rVV10 predicts that BN (space group P6$_{3}$/mmc) has a bulk modulus of 135 GPa. Experiment gives it a bulk modulus of 27.4 GPa (hexagonal layered, AA' stacking, 300 K, high-pressure powder XRD in diamond anvil cell).

PET-OMat-S (machine-learned potential) gives HfCrN$_{2}$ (space group P$\bar{6}$m2) a bulk modulus of 287 GPa.

PBEsol gives wurtzite AlN a bulk modulus of 202 GPa. Measurements on AlN (P63mc) find a bulk modulus of 200 GPa (polycrystal, ultrasonic).

Stillinger-Weber (force field) predicts that Cd$_{6}$S$_{4}$TeSe (space group R3) has a bulk modulus of 56 GPa.